Within MACE-MPA-0 (machine-learned potential), PbSn4 in P-3m1, no. 164 is found to have a single-crystal elastic constant C44 of 4.24 GPa, a Poisson's ratio νH in the Hill approximation of 0.431, a longitudinal sound speed in the polycrystalline material of 2.532 km/s, a shear sound speed (polycrystalline) of 0.883 km/s and a Debye temperature ΘD from the average sound velocity of 97.81 K.
Mo2S8TaW in Cm, no. 8 ((100)-plane biaxial strain: -3.6%) was studied in r²SCAN, where its density of states N(E) averaged over approximately EF ± 0.4 eV equals 0.281 states/eV per atom.
C2CsPdRb in P3m1, no. 156 was studied in HSE06, where its formation energy equals -0.04 eV/atom.
AsS3Tl3 in R3m, no. 160 ((0001)-plane biaxial strain: +0.8%) was studied in PBEsol (remark: without LO-TO splitting), where its ω_max(Γ) equals 343 cm⁻¹. In the lab, unstrained AsS3Tl3 (R3m) shows a highest zone-centre phonon of 357 cm⁻¹ (powder, 77 K, infrared absorption).